[PBEsol+U] vanadium dioxide(R): max. atomic spin moment ms = 0.974 μB
[PBE+U] SrNb2V2O11 (space group R-3m): max. atomic spin moment ms = 0.000 μB
[HSE06] Ca2FeTaO6 (space group P4/mmm, no. 123) (remark: doubtful): max. atomic spin moment ms = 4.257 μB
[PBE] Mn2Nb4Si3Ge2 (space group Ibam, no. 72): max. atomic spin moment ms = 2.300 μB
[PBE] MgMn3F8 (space group Immm, no. 71): max. atomic spin moment ms = 4.564 μB
[PBE+U] Sr6VMn3O14 (space group Amm2, no. 38): max. atomic spin moment ms = 3.470 μB
[HSE06] GeCrTe3, 2D sheet: max. atomic spin moment ms = 3.376 μB
[r2SCAN] Ca3Cr2O7 (space group Cmc2_1, no. 36): max. atomic spin moment ms = 1.940 μB
[vdW-DF-cx] CuMnO2 (space group P-1, no. 2), -1.2% (100) biaxial strain: max. atomic spin moment ms = 3.462 μB, energy relative to the unstrained structure = 2.104 meV atom⁻¹, average in-plane stress (tensile positive) = -2.549 GPa; vs measured: unstrained CuMnO2 (triclinic low-temperature crednerite (C-1 setting), P-1): ordered moment = 3.03 μB (for Mn, 4 K, neutron powder diffraction)
[r2SCAN] BaFe3Mn4O12 (space group Im-3): max. atomic spin moment ms = 4.020 μB
[r2SCAN+rVV10] VNiP2S6 (space group C2, no. 5): max. atomic spin moment ms = 2.301 μB
[HSEsol] LaCoO3 (space group R-3c): max. atomic spin moment ms = 1.991 μB
[r2SCAN] BaSr2Mn2O5 (space group Immm): max. atomic spin moment ms = 3.770 μB
[PBE+D3(BJ)] Mo3ReS4Se4 (space group P-6m2, no. 187), -1% (0001) biaxial strain (remark: doubtful): max. atomic spin moment ms = 0.403 μB
[PBE] InCrO3 (space group R3c, no. 161), -2% (10-10) biaxial strain: max. atomic spin moment ms = 2.384 μB, energy relative to the unstrained structure = 8.245 meV atom⁻¹, average in-plane stress (tensile positive) = -5.544 GPa; vs measured: unstrained InCrO3 (Pnma): ordered moment = 2.5 μB (for Cr, 1.5 K, neutron powder diffraction)
[HSE06] Ca3VSe4 (space group Pm-3m): max. atomic spin moment ms = 2.694 μB